compound & space group & case & functional & V/N [Å³ per atom] & measured \\
\hline
SrAl4 & I4/mmm, #139 & biaxial ε_∥ = +0.8%, (100) plane & PET-MAD-S 1.6 (machine-learned potential) & 22.4 & - \\
ScBAlN3 & P3m1, #156 & - & DFT-r2SCAN & 10.2 & - \\
InGa5Al2Sb8 & Cm, #8 & - & DFT-PBEsol & 29.5 & - \\
As2S2Te & I41md, #109 & - & rev-vdW-DF2 & 25.7 & - \\
HfNb2CN2 & Imm2, #44 & uniaxial strain ε = -2.4% along [010] & PET-MAD-S 1.6 (machine-learned potential) & 11.2 & - \\
MnFe2CoPt8 & Pmm2, #25 & - & MACE-MPA-0 (machine-learned potential) & 14.7 & - \\
CuTl5Se8 & P-42m & - & DFT (LDA) & 27.6 & - \\
MgCo6P4 & P-6m2, #187 & uniaxial strain ε = -1% along [0001] & PET-OMAD-S (machine-learned potential) & 11.0 & unstrained MgCo6P4 (P-6m2): volume = 11.62 Å³/atom (diffraction) \\
TaVNbCN2 & Amm2, #38 & - & DFT-PBEsol & 10.7 & - \\
In & I-43d, #220 & - & optB88-vdW & 28.6 & In (I4/mmm): volume = 25.49 Å³/atom (diffraction) \\
Nb2NiCo3 & P63/mmc, #194 & - & DFT-PBEsol & 12.3 & - \\
Ba2LaTaO6 & R-3, #148 & - & DFT-PBEsol & 16.0 & - \\
Mg3ZnO4 & Pm-3m & - & DFT-PBEsol & 9.4 & - \\
Pb & Im-3m, #229 & - & DFT-r2SCAN & 31.1 & Pb (Fm-3m): volume = 30.33 Å³/atom (diffraction) \\
Ta2WRu & P4/mmm, #123 & uniaxial strain ε = +3% along [110] & DFT-PBE & 16.7 & - \\
SrCu2O2 & I41/amd & +2% biaxial strain in the (110) plane & PET-OMat-S (machine-learned potential) & 15.2 & - \\
In2Ga2Se3Te & P3m1, #156 & biaxial ε_∥ = +0.5%, (0001) plane & PBE+D3(BJ) & 28.5 & - \\
SrZrO3 & Pnma, #62 & - & DFT-PBEsol & 13.7 & volume = 13.79 Å³/atom (diffraction) \\
Y2GaP3 & P-6m2 & - & PET-OMat-S (machine-learned potential) & 21.4 & - \\
Ge3Si7 & Imm2, #44 & biaxial ε_∥ = -1.6%, (001) plane & Tersoff (force field) & 20.4 & - \\
NiCu2 & I4/mmm & - & MEAM (force field) & 11.5 & - \\
CdHgSeTe & Pmm2 & -3% biaxial strain in the (001) plane & DFT-PBE & 32.5 & - \\
Ta4CrC5 & R-3m, #166 & biaxial ε_∥ = -0.5%, (10-10) plane & PET-OMat-S (machine-learned potential) & 10.7 & - \\
In3AlAs4 & Cm, #8 & - & DFT-r2SCAN & 26.9 & - \\